DFT results

Calculations on VRu2Zn [Fm-3m] (at 10 GPa) with LDA (remark: without LO-TO splitting) yield a highest-frequency Γ mode without LO–TO splitting of 259 cm⁻¹. Calculations on tetragonal Ag2AlInSe4 [I-4] with HISS yield a calculated minimum direct band gap of 2.005 eV. With HSE03, we obtain for tetragonal GaPTa [P4/nmm] a cell volume per atom of 15.8 Å³/atom. Calculations on Pd2Ag3 [C2/m] with MACE-MPA-0 (machine-learned potential) yield a lowest zone-center optical phonon frequency (negative if imaginary) of 102.3 cm⁻¹. With PBEsol, we obtain for Zr4Te3S [Pm] a bulk modulus B_0 of 99 GPa. Calculations on tetragonal Mg2O3Zn [P4/nmm] (+3% strain along [100], no Poisson relaxation) with HSE06 yield a calculated minimum direct band gap of 4.616 eV. With MACE-MPA-0 (machine-learned potential), we obtain for Rb3P [P63/mmc] a formation enthalpy of -0.15 eV/atom. With r²SCAN, we obtain for monoclinic Li2S5Sr2Th [C2/m] (remark: without LO-TO splitting) a highest-frequency Γ mode without LO–TO splitting of 399 cm⁻¹. Calculations on NiCu3 [Pm-3m] with HSE12s yield a lowest zone-center optical phonon frequency (negative if imaginary) of 165.1 cm⁻¹. With PBEsol, we obtain for cubic PPd2 [Fm-3m] a C44 of 44.35 GPa, an intraband plasma frequency ω_p (isotropic average) of 6.607 eV, a ⟨ρλ⟩ (orientational average) of 7.136 10⁻¹⁶ Ω m², a Hill-averaged Poisson ratio of 0.395, a longitudinal sound velocity v_l (polycrystalline) of 5.138 km/s and an aggregate shear-wave velocity V_S of 2.138 km/s. Calculations on hexagonal CN2Ta3 [P-62m] with TM yield a formation enthalpy of -0.97 eV/atom. Calculations on tetragonal GeIn2N4Zn [I-42m] with HSE06 yield a calculated band-gap energy of 1.54 eV. With PBEsol, we obtain for tetragonal AsF5ORb2 [I4mm] a C33 of 26.63 GPa, a C44 of 7.97 GPa, a Hill-averaged Poisson ratio of 0.310, a longitudinal sound velocity v_l (polycrystalline) of 2.740 km/s, an aggregate shear-wave velocity V_S of 1.439 km/s and a Θ_D (elastic) of 184.4 K. Calculations on MnPb4 [Im-3m] with PBEsol yield an electronic DOS in a window of about ±0.2 eV centered on the Fermi energy of 0.584 states/eV per atom, a near-E_F spin polarization of -2.43 %, an arithmetic mean of the Voigt and Reuss shear moduli of 17.15 GPa, an isotropic Young's modulus in the Voigt–Reuss–Hill (VRH) scheme of 45.84 GPa, a C11 of 82.84 GPa and a C12 of 28.75 GPa. With r²SCAN, we obtain for B1 CZr an electronic DOS in a window of about ±0.2 eV centered on the Fermi energy of 0.133 states/eV per atom, an arithmetic mean of the Voigt and Reuss shear moduli of 173.2 GPa, an isotropic Young's modulus in the Voigt–Reuss–Hill (VRH) scheme of 415.6 GPa, a C11 of 476.3 GPa, a C12 of 107.9 GPa and a C44 of 166.2 GPa. In the lab, CZr (Fm-3m) shows a shear modulus of 166 GPa (isotropic average), a Young's modulus of 400 GPa (B1), a C11 of 472 GPa (rock salt, single crystal), a C12 of 98.7 GPa (cubic, single crystal, 298 K) and a C44 of 160 GPa (rock salt (B1)). With r²SCAN, we obtain for orthorhombic B2NiPt [Pmn21] a crystallographic density D_x of 11.78 g/cc, an average nearest-neighbor distance of 1.955 Å, a unit-cell parameter a of 3.004 Å, a unit cell dimension b of 6.768 Å, a c-axis lattice parameter of 3.818 Å and an average distance from the Pt site to its 7 nearest neighbors of 2.470 Å. Calculations on rhombohedral AlBa2Co [R3m] (with the lattice vectors of Ba2CoGa) with BEEF-vdW yield an electronic DOS in a window of about ±0.2 eV centered on the Fermi energy of 1.207 states/eV per atom and an avg. Fermi velocity v_F of 2.080 10⁵ m/s. With r²SCAN, we obtain for monoclinic AsBa2Ca2Li4Sb3 [Cm] (remark: doubtful) an electron effective mass of 0.41 m_0. Calculations on triclinic S8SnTiWZr [P-1] with PBEsol (remark: without LO-TO splitting) yield a highest-frequency Γ mode without LO–TO splitting of 357 cm⁻¹. With r2SCAN+D3(BJ), we obtain for monoclinic Ag2SSe3SiZn [Cm] (-2.4% (100) biaxial strain, out-of-plane dimension fixed) a strain energy per atom of 11.89 meV atom⁻¹ and a mean in-plane stress σ_∥ (positive = tensile) of -3.543 GPa. Calculations on trigonal GeIKO6 [P312] (+1.2% axial strain in the [1-100] direction) with PBEsol yield a lowest zone-center optical phonon frequency (negative if imaginary) of 102.5 cm⁻¹, a ⟨ε_∞⟩ of 3.152 and a directionally averaged long-wavelength refractive index of 1.775. Calculations on Ir10CoNi [I4/mmm] with r²SCAN yield a total magnetic moment per atom of 0.27 μB/atom. With r2SCAN0, we obtain for α-O7V2Zn2 [C2/c] ((001) in-plane biaxial strain of +3%) a calculated band-gap energy of 5.17 eV. With MACE-MPA-0 (machine-learned potential), we obtain for tetragonal AuCaGa6 [P4/mmm] a lowest zone-center optical phonon frequency (negative if imaginary) of 36.50 cm⁻¹. Calculations on trigonal AlCu4ZnZr2 [P-3m1] with HSE06 yield an electronic DOS in a window of about ±0.2 eV centered on the Fermi energy of 0.300 states/eV per atom. With r2SCAN+D3(BJ), we obtain for monoclinic AsAuCO [P21/m] a static relative permittivity of 6.2. With LDA (VWN), we obtain for cubic Pb2Rh [Fm-3m] (remark: doubtful) an electronic DOS in a window of about ±0.4 eV centered on the Fermi energy of 0.573 states/eV per atom. With r2SCAN+D4, we obtain for tetragonal Cu2LaLuO2Se2 [P4mm] (-2.4% strain along [100], no Poisson relaxation) a lowest zone-center optical phonon frequency (negative if imaginary) of 56.64 cm⁻¹, a ⟨ε_∞⟩ of 7.352 and a directionally averaged long-wavelength refractive index of 2.712. With r2SCAN+D3(BJ), we obtain for hexagonal PtS2 [P63mc] a cell volume per atom of 19.1 Å³/atom. Experiment gives PtS2 (P-3m1) a volume of 18.26 Å³/atom (diffraction). With PBEsol, we obtain for tetragonal GeO4W [I41md] a cell volume per atom of 10.8 Å³/atom. Calculations on hexagonal As2W [P-6m2] with MACE-MPA-0 (machine-learned potential) (remark: without LO-TO splitting) yield a highest-frequency Γ mode without LO–TO splitting of 277 cm⁻¹. With HSE06, we obtain for monoclinic Cu3IrMg6Rh2 [C2/m] (under an applied pressure of 3 GPa) a cell volume per atom of 14.6 Å³/atom.